Simulation summary

crystal	space group	case	observed	functional	volume [Å³ per atom]
AuAl	Pm-3m	-	-	DFT (PBEsol)	16.0
ZrTe2	Pa-3	-	-	PBE+D3(BJ)	29.4
sphalerite (zinc(II) sulfide)	-	+1% biaxial strain in the (001) plane	unstrained ZnS (F-43m): volume 20.51 Å³/atom (diffraction)	DFT (PBE)	20.2
Ta3VO10	Pm	-	-	DFT (PBEsol)	11.7
ZnTlGaO4	R3m	+1.5% biaxial strain in the (10-10) plane	-	PET-MAD-S 1.6+D3(BJ) (machine-learned potential)	12.3
γ-titanium monohydride	P42/mmc	-1.5% biaxial strain in the (001) plane	-	PW91	9.9
Sr2TiRuO6	P4/mmm	-	-	MACE-MPA-0 (machine-learned potential)	12.5
In2GaSbAs2	P3m1	+0.8% uniaxial strain along [0001]	-	SevenNet-0 (machine-learned potential)	29.9
Pt2Si3	P63/mmc	-2.25% biaxial strain in the (0001) plane	-	revPBE	15.9
pyrochlore lanthanum dititanate	Fd-3m	-1% biaxial strain in the (001) plane	unstrained La2Ti2O7 (P21): volume 12.65 Å³/atom (diffraction)	r2SCAN meta-GGA	12.7
MoN (molybdenum mononitride)	P63/mmc	+1.6% biaxial strain in the (0001) plane	unstrained MoN (P63mc): volume 10.01 Å³/atom (diffraction)	r2SCAN meta-GGA	10.2
Ni3N	P6322	-	-	PBE+rVV10L	9.8